{"compound": "MgH2CdO2Cl2", "space_group": "P3m1", "method": "DFT-PBEsol", "theoretical VBM–CBM gap [eV]": 3.0}
{"compound": "Al2B2P3As", "space_group": "P3m1", "method": "BEEF-vdW", "theoretical VBM–CBM gap [eV]": 0.2}
{"compound": "In3AlP3As", "space_group": "R3m", "system": "in the In3AlP3Sb lattice", "method": "hybrid DFT (HSE06)", "theoretical VBM–CBM gap [eV]": 1.3}
{"compound": "Sr2InRh3O8", "space_group": "R3m", "method": "hybrid DFT (HSE06)", "theoretical VBM–CBM gap [eV]": 3.0}
{"compound": "HfZr2Rh6Ga3", "space_group": "Immm", "method": "r²SCAN+D3(BJ)+SOC", "theoretical VBM–CBM gap [eV]": 0.0}
{"compound": "TiNb2Ni2Ru", "space_group": "I4/mmm", "method": "hybrid DFT (HSE06)", "theoretical VBM–CBM gap [eV]": 0.0}
{"compound": "Bi2Se3", "space_group": "P21/m", "system": "-4.5% biaxial strain in the (100) plane", "measured": "unstrained Bi2Se3 (R-3m): band gap 0.29 eV", "method": "r²SCANh+SOC", "theoretical VBM–CBM gap [eV]": 1.2}
{"compound": "YLuNb2O8", "space_group": "Cm", "method": "TPSSh", "theoretical VBM–CBM gap [eV]": 4.4}
{"compound": "FrGaO2", "space_group": "I-42d", "system": "on the lattice of FrInO2", "method": "AM05", "theoretical VBM–CBM gap [eV]": 1.5}
{"compound": "chalcopyrite ZnGeP2", "space_group": "I-42d", "system": "+3.6% biaxial strain in the (001) plane, other dimensions held", "measured": "unstrained ZnGeP2 (I-42d): band gap 2.0 eV (single crystal, absorption edge and electroreflectance)", "method": "DFT (LDA)", "theoretical VBM–CBM gap [eV]": 0.7}
{"compound": "Zr2S", "space_group": "P-3m1", "method": "optB88-vdW", "theoretical VBM–CBM gap [eV]": 0.0}
{"compound": "SrSe3", "space_group": "P-42_1m", "system": "in the SrS3 lattice", "method": "WC", "theoretical VBM–CBM gap [eV]": 0.7}
{"compound": "GaAl2N3", "space_group": "Immm", "system": "(010) in-plane biaxial strain of +1.5%", "measured": "GaAl2N3 (alloy, P63mc): band gap 4.87 eV (film, optical transmittance and reflectance)", "method": "GW (G0W0@r²SCAN)", "theoretical VBM–CBM gap [eV]": 4.2}
{"compound": "YRu2Si2", "space_group": "Fmmm", "method": "r²SCAN+rVV10", "theoretical VBM–CBM gap [eV]": 0.0}
{"compound": "Sr2H4SeS3", "space_group": "Cm", "method": "GW (G0W0@r²SCAN)", "theoretical VBM–CBM gap [eV]": 5.6}
{"compound": "Lu", "space_group": "P6_3/mmc", "system": "(11-20) in-plane biaxial strain of +3%", "measured": "unstrained Lu (P63/mmc): band gap 0 eV (a metal, no gap)", "method": "rev-vdW-DF2", "theoretical VBM–CBM gap [eV]": 0.0}
{"compound": "LuSnSbTe4", "space_group": "R3m", "method": "hybrid DFT (HSE06)", "theoretical VBM–CBM gap [eV]": 0.7}
{"compound": "Nb4InGaC2", "space_group": "P-6m2", "method": "hybrid DFT (HSE06)", "theoretical VBM–CBM gap [eV]": 0.0}
{"compound": "Hf3GeO8", "space_group": "Immm", "method": "DFT (r2SCAN)", "theoretical VBM–CBM gap [eV]": 2.9}
{"compound": "Rb2MnCl4", "space_group": "I4/mmm", "method": "HISS", "theoretical VBM–CBM gap [eV]": 6.1}
{"compound": "Ca3AuN", "space_group": "Pm-3m", "system": "+2.4% uniaxial strain along [001], other dimensions held", "method": "hybrid DFT (HSE06)", "theoretical VBM–CBM gap [eV]": 0.0}
{"compound": "CuZn2AlTe4", "space_group": "I-42m", "method": "hybrid DFT (HSE06)", "theoretical VBM–CBM gap [eV]": 2.2}
{"compound": "Ti2MoC2Si", "space_group": "P6_3mc", "method": "N12", "theoretical VBM–CBM gap [eV]": 0.0}
{"compound": "Sb2AsSe", "space_group": "C2/m", "method": "DFT-PBEsol", "theoretical VBM–CBM gap [eV]": 0.0}
{"compound": "YScO3", "space_group": "P2_1/m", "system": "in the LaScO3 lattice", "measured": "YScO3 (amorphous): band gap 6.0 eV (film)", "method": "GW (G0W0@r²SCAN)", "theoretical VBM–CBM gap [eV]": 5.0}
{"compound": "ReSeS", "space_group": "P2/m", "measured": "ReSeS (alloy, P-1): optical gap 1.39 eV (exciton peak in optical absorption)", "method": "HSE12s", "theoretical VBM–CBM gap [eV]": 0.0}
{"compound": "FePt2", "space_group": "C2/m", "method": "PBEsol+DMFT", "theoretical VBM–CBM gap [eV]": 0.0}
{"compound": "InGa3Sb3As", "space_group": "Pmm2", "method": "SOGGA", "theoretical VBM–CBM gap [eV]": 0.0}
{"compound": "LuNi2Si2", "space_group": "I4/mmm", "system": "-2% uniaxial strain along [100]", "method": "DFT (LDA)", "theoretical VBM–CBM gap [eV]": 0.0}
{"compound": "Cs3Rb2CuSb2", "space_group": "R-3m", "method": "evGW@r²SCAN", "theoretical VBM–CBM gap [eV]": 2.2}
{"compound": "Na2PdH4", "space_group": "I4/mmm", "method": "DFT (LDA)", "theoretical VBM–CBM gap [eV]": 2.1}
{"compound": "PbCdSn2Se4", "space_group": "Pmmm", "system": "shear strain of +2.25% between the [100] and [010] directions", "method": "sX-LDA", "theoretical VBM–CBM gap [eV]": 0.0}